First-principles data

Formula  Space group  System  Theory  Cell volume per atom [Å³/atom]  experimental value
Li4VCr3O8  C2  -  PBE+U  9.2  -
B20 CoGe  P213, No. 198  -  r2SCAN  12.0  -
Li2La2Zr3Se10  I4/mmm  at 4 GPa  PBEsol  22.3  -
α-Sn  Fd-3m  +0.5% biaxial strain in the (001) plane  PBE+D3(BJ)  36.1  unstrained Sn (Fd-3m): volume 34.19 Å³/atom (diffraction)
WVSe2Te2  P-6m2, No. 187  -  rev-vdW-DF2  22.5  -
SnGeSi2O8  Imm2, No. 44  +1.2% (100) biaxial strain  PBEsol  9.6  -
anatase-type SnO2  I41/amd, No. 141  -  PBE  14.2  SnO2 (P42/mnm): volume 11.92 Å³/atom (diffraction)
ordered GeS0.5Se0.5  Pm, No. 6  +3% (001) biaxial strain  r²SCAN+rVV10  23.4  -
CsGdMnSe3  Cmcm, No. 63  -  PBE+U  32.2  volume 30.98 Å³/atom (153 K, diffraction)
Li4AgF5  I4/mmm  -  vdW-DF-cx  10.8  -
FePtNi6  P4/mmm, No. 123  -  SevenNet-l3i5 (machine-learned potential)  11.4  -
ZrNb2MoN4  P-3m1, No. 164  -  PET-OMAD-S (machine-learned potential)  10.8  -
BaGe  Cmcm, No. 63  -  PET-OMat-S (machine-learned potential)  34.1  volume 32.45 Å³/atom (diffraction)
Na3GaF6  Fm-3m, No. 225  -  PBEsol  13.5  -
MnGa2SiO6  P-6m2  at 6 GPa  PET-OMat-S (machine-learned potential)  10.5  -
BaSrRu2O6  Imm2, No. 44  -  PBE  12.8  -